compound; space group; experimental value; functional; result
Al5LiSb5I; Pmn2_1; -; HSE06; calculated least direct gap 1.86 eV
CuMg2AlTe4; Pc; -; HSE06; "calculated least direct gap 2.60 eV; calculated band gap with spin-orbit coupling 2.38 eV"
Sc2WO6; P-31m; -; HSE06; "calculated least direct gap 3.82 eV; calculated band gap with spin-orbit coupling 3.79 eV"
CdInAsTe; Pmn21; -; HSE06; "calculated least direct gap 0.75 eV; calculated band gap with spin-orbit coupling 0.54 eV"
silver palladium fluoride AgPdF6; P-1; -; HSE06; calculated least direct gap 2.37 eV
lithium magnesium gallium oxide LiMgGaO3; Cmc2_1; -; r²SCAN+rVV10; calculated least direct gap 3.41 eV
CdLuAsSe; P3m1; -; r²SCAN+rVV10; calculated least direct gap 1.68 eV
Bi2SeS2; Pnma; -; HSE06; calculated least direct gap 1.85 eV
MgRb2I2Cl2; I4/mmm; -; HSE06; calculated least direct gap 4.65 eV
lead tantalum oxide Pb5Ta4O15; P-3c1; -; HSE06; calculated least direct gap 3.94 eV
MnNb2O6; P21/c; -; HSE06; calculated least direct gap 3.92 eV
silver molybdenum oxide Ag6Mo2O9; R-3m; -; r²SCAN+U; calculated least direct gap 0.72 eV
NaAgAu2Ti2O6; C2/m; -; HSE06; "calculated least direct gap 2.04 eV; calculated band gap with spin-orbit coupling 1.88 eV"
AlGaBeSiN4; I-4; -; HSE06; calculated least direct gap 4.60 eV
gadolinium protactinium oxide GdPaO4; Pmmn; -; HSE06; calculated least direct gap 4.72 eV
CaBa3NaB3N6; R-3m; -; HSE06; "calculated least direct gap 3.80 eV; calculated band gap with spin-orbit coupling 3.36 eV; density 4.19 g/cm³; energy above competing phases 27 meV/atom"
ZnSr2TeO6; P2_1/c; ZnSr2TeO6 (C2/m): band gap 4.14 eV (powder, 298 K, diffuse reflectance); HSE06; "calculated least direct gap 3.50 eV; calculated band gap with spin-orbit coupling 3.50 eV"
potassium yttrium zirconium oxide KYZrO4; Pbcm; -; HSE06; calculated least direct gap 5.06 eV
Mg2HfSn2Se8; P212121; -; HSE06; calculated least direct gap 1.51 eV
lanthanum nickel oxide LaNiO3; P2_1/m; LaNiO3 (rhombohedral, R-3c): density 7.219 g/cm³; HSE06; "calculated least direct gap 2.67 eV; density 6.17 g/cm³; energy above competing phases 38 meV/atom"
BaBiO5I; Cmc2_1; -; HSE06; "calculated least direct gap 3.72 eV; calculated band gap with spin-orbit coupling 3.57 eV; density 5.94 g/cm³; energy above competing phases 30 meV/atom"
rubidium orthovanadate; P2_13; -; HSE06; "calculated least direct gap 5.70 eV; calculated band gap with spin-orbit coupling 5.67 eV"
scheelite-type strontium molybdate; I4_1/a; -; HSE06; calculated least direct gap 5.23 eV
wadeite-type SnRb2Si3O9; -; -; r²SCAN; calculated least direct gap 5.16 eV
Sr2TeBr2; P-3m1; -; HSE06; calculated least direct gap 4.08 eV
CoSiN2; Pna2_1; -; HSE06; calculated least direct gap 3.77 eV
Nb2O5; I-4; Nb2O5 (orthorhombic, Pbam): band gap 3.5 eV; HSE06; calculated least direct gap 3.85 eV
trirutile zinc tantalate; -; ZnTa2O6 (Pbcn): band gap 4.36 eV; r²SCAN; calculated least direct gap 3.45 eV
Hf3Ni3Sb4; I-43d; -; HSE06; calculated least direct gap 1.01 eV
Pb2In3Cu3Pt2Hf5; Cm; -; HSE06; "calculated least direct gap 0.50 eV; calculated band gap with spin-orbit coupling 0.25 eV"
lithium silver fluoride LiAgF6; R-3; -; HSE06; "calculated least direct gap 3.37 eV; calculated band gap with spin-orbit coupling 3.36 eV"
Ba4Sr5Mn8TiO27; R3m; -; HSE06; calculated least direct gap 3.66 eV